Task: estimate the GGA-PBEsol result for LiIBr2 (space group No. 194).
Answer: directionally averaged hole effective mass (harmonic mean) 1.087 m0, elastic constant C11 21.58 GPa, elastic constant C12 8.44 GPa, elastic constant C13 12.28 GPa and elastic constant C33 94.78 GPa

Q: What does optB88-vdW give for lutetium disilicate (space group No. 227) (remark: doubtful: it includes the strain energy of another functional's geometry)?
A: The enthalpy of formation is -3.38 eV/atom.

Q: What does r²SCAN give for Zn3BeS2Se2 (space group No. 38)?
A: The lowest ω_opt(Γ) (< 0 if imaginary) is 64.02 cm-1, the average ε_∞ is 5.737 and the zero-frequency electronic refractive index (directional average) is 2.395.

Q: What does DFT-LDA give for antiperovskite AlLu3C (space group No. 221)?
A: The enthalpy of formation is -0.47 eV/atom.

Q: What does MACE-MPA-0 (machine-learned potential) give for ordered Cs1.5Li1.5P (space group No. 166)?
A: The B_0 is 18 GPa.

Q: What does r2SCAN+rVV10 give for TiRhNi2 (space group P4/mmm)?
A: The magnetic moment is 0.18 Bohr magnetons per atom.

Q: What does r²SCAN give for GaAl6Sb3As4 (space group No. 160)?
A: The electron band mass is 0.10 m0.

Task: estimate the TASK result for BiTaNa2O6 (space group No. 146) (+1.6% biaxial strain in the (0001) plane).
Answer: calculated minimum vertical band gap 2.117 eV

Task: estimate the GGA-PBEsol result for CuLu2O4 (space group No. 64) (remark: without LO-TO splitting).
Answer: maximum zone-center phonon frequency (no LO-TO splitting) 696 cm-1

Task: estimate the HSE result for Sr2Pd (space group I4/mmm).
Answer: lowest ω_opt(Γ) (< 0 if imaginary) 50.13 cm-1

Task: estimate the PET-OMAD-S (machine-learned potential) result for Ca4GeTe5 (space group No. 79) (remark: without LO-TO splitting).
Answer: maximum zone-center phonon frequency (no LO-TO splitting) 186 cm-1

Task: estimate the r²SCAN result for NiRhMo2 (space group No. 47).
Answer: enthalpy of formation -0.07 eV/atom

Q: What does HSE give for Zn2PdRu (space group No. 123)?
A: The density of states N(E) averaged over approximately E_F ± 0.2 eV is 0.686 states/eV per atom and the average electron speed at the Fermi level is 3.792 10⁵ m/s.

Q: What does r²SCAN give for BaBi2Al2O7 (space group R32) (+1.5% biaxial strain in the (0001) plane)?
A: The strain energy per atom is 3.528 meV/atom and the mean in-plane stress σ_∥ (positive = tensile) is 2.108 GPa.

Q: What does PET-MAD-S 1.6 (machine-learned potential) give for ReV2 (space group No. 164)?
A: The enthalpy of formation is -0.36 eV/atom.

Q: What does GGA-PBEsol give for Sn2CuAg (space group No. 123) (remark: without LO-TO splitting)?
A: The maximum zone-center phonon frequency (no LO-TO splitting) is 122 cm-1.

Task: estimate the DFT-LDA result for Pt4Sn3SiS4 (space group P1) (remark: doubtful: it includes the strain energy of another functional's geometry).
Answer: energy relative to the composition-weighted average of PtSiS and PtSnS in their Pca21 forms 31.08 meV/atom

Q: What does r²SCAN give for NaS (space group R3m) (on the lattice of NaSe)?
A: The calculated minimum vertical band gap is 1.465 eV.

Task: estimate the GGA-PBEsol result for MgNi3S4 (space group P-43m) (on the lattice of MnNi3S4).
Answer: density of states N(E) averaged over approximately E_F ± 0.2 eV 0.808 states/eV per atom

Task: estimate the SCAN result for Na2BaP2 (space group I4/mmm).
Answer: volume per atom 24.6 A^3/atom

Q: What does r²SCAN give for SnB2TiSe6 (space group No. 148)?
A: The electron band mass is 0.39 m0.

Q: What does GGA-PBEsol give for HgTe (space group F-43m)?
A: The maximum zone-centre phonon frequency ω_max of the modelled cell is 132.1 cm-1.

Q: What does r²SCAN give for ordered Na0.5K0.5In0.5Ga0.5F3 (space group No. 216) (remark: doubtful: the cell and its end members may not have kept one structure)?
A: The energy relative to the composition-weighted average of NaIn2GaF6 and NaK2GaF6 in their Fm-3m forms is 0.936 meV/atom.

Q: What does HSE give for HgCa2P2 (space group No. 139)?
A: The enthalpy of formation is -0.88 eV/atom.

Q: What does vdW-DF-C09 give for ordered PbS0.25Se0.25Te0.5 (space group No. 25)?
A: The calculated minimum vertical band gap is 0.380 eV.

Q: What does GGA-PBEsol give for Cu5Mg (space group No. 191)?
A: The volume per atom is 13.4 A^3/atom.

Task: estimate the r²SCAN result for AgPdCa2P2 (space group No. 187).
Answer: calculated band gap 0.00 eV

Task: estimate the HSE result for Ag3AsSe4 (space group No. 215).
Answer: calculated band gap 0.00 eV

Q: What does HSE give for VIr3 (space group Pm-3m)?
A: The volume per atom is 13.6 A^3/atom.
Experiment gives VIr3 (Pm-3m) a volume of 13.85 Å³/atom (diffraction).

Task: estimate the SevenNet-0 (machine-learned potential) result for Y6C2NO3 (space group No. 12) (at 6 GPa).
Answer: volume per atom 14.6 A^3/atom

Q: What does HSE give for WRuO4 (space group No. 109)?
A: The maximum zone-centre phonon frequency ω_max of the modelled cell is 913.5 cm-1.

Q: What does r2SCAN-L give for GaCuAg (space group No. 187)?
A: The enthalpy of formation is 0.03 eV/atom.